Calculated properties

Calculations on tetragonal GaLuNa2S4 (I-4) with GGA-PBEsol yield a formation energy per atom of -1.3 eV/atom. Calculations on cubic MgPd2Ti (Fm-3m) (using the MgHfPd2 cell parameters) with LDA yield a calculated E_gap of 0.0 eV. With HSE, we obtain for monoclinic Cd3PbSe4 (Cm) an atomic volume of 30 Å^3/atom. Calculations on tetragonal PSrZn2 (I-4m2) with GGA-PBEsol yield a formation energy per atom of -0.4 eV/atom. Calculations on tetragonal AgIn2SbTe2 (I-4m2) with HSE yield a formation energy per atom of -0.3 eV/atom. Measurements on OsP4 (r (CdP4 type), P21/c) find a density of 6.78 g/cm³ (298 K, X-ray density). Calculations on orthorhombic OsP4 (C222_1) with r²SCAN yield a lattice parameter along the a axis of 5.128 Å, a unit-cell parameter b of 10.66 Å, a lattice constant c of 5.718 Å, a ρ of 6.672 g/cm³ and an average nearest-neighbor distance ⟨d_NN⟩ of 2.211 Å. Calculations on cubic AlCuPtRu (F-43m) with r²SCAN yield a formation energy per atom of -0.4 eV/atom. With MACE-MPA-0 (machine-learned potential), we obtain for monoclinic Al5As3In2N4 (Cm) (remark: doubtful: it relaxed to a cell whose proportions differ from the given one's by over 8%) a formation energy per atom of -0.6 eV/atom. With GGA-PBEsol, we obtain for orthorhombic Ag2S3Ti (Cmc2_1) a lowest optical phonon frequency at Γ (imaginary shown as negative) of 42.95 1/cm. With GGA-PBEsol, we obtain for rhombohedral Pb5S2Se2Te (R3m) a bulk modulus K of 54 GPa. As measured, unstrained GeO2 (P42/mnm) has a volume of 9.26 Å³/atom (diffraction). With r²SCAN, we obtain for rutile GeO2 (P4_2/mnm) (uniaxial strain ∥ [001]: -0.8%) an atomic volume of 9 Å^3/atom. Calculations on Ga4NAs3 (Amm2) with GGA-PBEsol yield a mean density of states in a window of roughly ±0.2 eV centred on E_F of 0.141 states/eV per atom.